DFT results

rev-vdW-DF2 run on PbGeO2 in Pnma, No. 62, on the lattice of CdGeO2 finished: conduction-band effective mass = 0.40 m_e
r2SCAN run on Fe2MoO4 (molybdenum ferrite) in Imma, No. 74 finished: maximum atom-resolved spin moment = 3.840 Bohr magnetons
PET-MAD-S 1.6 (machine-learned potential) run on BaW6O18 in P6mm, -3% biaxial strain in the (0001) plane finished: cell volume per atom = 14 Å3/atom
PBE run on VTaN2 in P-6m2, No. 187 finished: theoretical bandgap = 0.0 eV
PBEsol run on Mn2Sb (dimanganese antimonide) in P-62m, No. 189 finished: magnetic moment per atom = 1.8 μB/atom; vs experiment: Mn2Sb (Cu2Sb (C38) type, P4/nmm): saturation moment per atom 0.624 μB (extrapolated to 0 K, magnetization)
PBE run on AlInLi2 in Fm-3m, No. 225, on the lattice of Li2AgAl finished: bulk modulus K = 62 GPa
rigid-ion Morse (force field) run on Zn3MgO4 in I-42m, No. 121 (remark: without LO-TO splitting) finished: highest optical phonon frequency at Γ = 623 cm-1
PBE run on epsilon-iron monosilicide in P2_13, No. 198 finished: unit cell dimension a = 4.448 Å, density = 6.336 g/cm3, average nearest-neighbor distance = 2.277 Å; vs experiment: a = 4.49 Å (B20, powder, mechanically alloyed, formed alongside B2 Fe(Al,Si)), density 6.1 g/cm³ (cubic, 298 K)
MS2 run on Cu2TeSe in P-6m2, No. 187, -3% biaxial strain in the (0001) plane finished: electronic density of states near the Fermi level (within about 0.2 eV) = 0.536 states/eV per atom, strain energy per atom = 10.63 meV atom⁻¹, avg. in-plane stress (+ = tension) = -2.685 GPa
PBE run on TaNaSO2 in P4/mmm, No. 123, -1% biaxial strain in the (110) plane finished: theoretical minimum direct band gap = 1.470 eV
r2SCAN run on BiGaFe6 in P-6m2, No. 187, spins ferromagnetic finished: E_f = 0.2 eV/atom
SCAN run on cubic CsPbCl3 in Pm-3m finished: E_f = -1.7 eV/atom
PBE run on La2Ni12As7 in P-6 finished: unit cell dimension a = 9.418 Å, cell length c = 3.934 Å
r2SCAN run on ZnCd2MgO4 in Pm, No. 6, +3.6% shear strain between [100] and [010] finished: average nearest-neighbor distance = 2.025 Å, minimum distance from Mg to its nearest neighbors = 1.954 Å, maximum first-shell bond length around magnesium = 1.991 Å
AM05 run on delta-niobium nitride finished: avg. Fermi velocity v_F = 9.024 10⁵ m/s
PET-OMat-S (machine-learned potential) run on hcp lanthanum, -0.8% biaxial strain in the (0001) plane finished: strain energy per atom = 0.591 meV atom⁻¹, avg. in-plane stress (+ = tension) = -0.324 GPa
PET-OMAD-S (machine-learned potential) run on wurtzite ZnS in P63mc finished: G_VRH = 35.03 GPa, polycrystalline Young's modulus (Hill) = 91.00 GPa, C11 = 125.5 GPa, C12 = 56.33 GPa, C13 = 42.43 GPa, C33 = 145.3 GPa; vs experiment: shear modulus 33.3 GPa (single crystal), Young's modulus 87.3 GPa (single crystal), C11 131.2 GPa, C12 59 GPa (single crystal, ultrasonic), C13 50.9 GPa, C33 138 GPa (single crystal, ultrasonic)
LDA run on Sc2InN3 in P-3m1, +2% biaxial strain in the (0001) plane finished: cell volume per atom = 12 Å3/atom
SCAN run on rutile tungsten dioxide (remark: doubtful: it includes the strain energy of another functional's geometry) finished: E_f = -2.0 eV/atom; vs experiment: WO2 (P21/c): formation enthalpy -1.97 eV/atom (298 K)
PBE run on NiFe2Ru in P4/mmm, No. 123, at 20 GPa finished: cell volume per atom = 11 Å3/atom
rigid-ion Morse (force field) run on ZrTiO4 (zirconium titanate) in P2_12_12, No. 18, -0.5% biaxial strain in the (010) plane finished: strain energy per atom = 0.773 meV atom⁻¹, avg. in-plane stress (+ = tension) = -2.157 GPa
rSCAN run on WC-type vanadium nitride, +3% uniaxial strain along [1-100] finished: electronic density of states near the Fermi level (within about 0.2 eV) = 0.114 states/eV per atom
PBE run on In4PAs3 in Pmm2, No. 25 finished: maximum first-shell bond length around phosphorus = 2.611 Å
PBE run on SnCdCu2 in P-6m2, No. 187, +1.2% biaxial strain in the (11-20) plane finished: theoretical bandgap = 0.0 eV